Computed values

MoRuN [No. 129]; vdW-DF; electronic DOS in a window of about ±0.2 eV centered on the Fermi energy 0.711 states/eV per atom
wurtzite zinc sulfide, at 5 GPa; PET-OMAD-S (machine-learned potential); elastic constant C<sub>44</sub> 27.35 GPa; Poisson's ratio (Voigt–Reuss–Hill average) 0.346; polycrystalline longitudinal sound velocity 5.648 km/s; transverse wave speed c<sub>T</sub> in a polycrystalline solid 2.738 km/s; elastic Debye temperature θ<sub>D</sub> 348.6 K; vs experimental value: ZnS (P63mc) at ambient pressure: C44 = 28.6 GPa, Poisson's ratio = 0.31 (single crystal); ZnS (sphalerite, F-43m) at ambient pressure: transverse speed of sound = 2.56 km/s; ZnS (zinc blende, F-43m) at ambient pressure: Debye temperature = 329 K (from elastic constants); ZnS (β, F-43m) at ambient pressure: longitudinal speed of sound = 5.51 km/s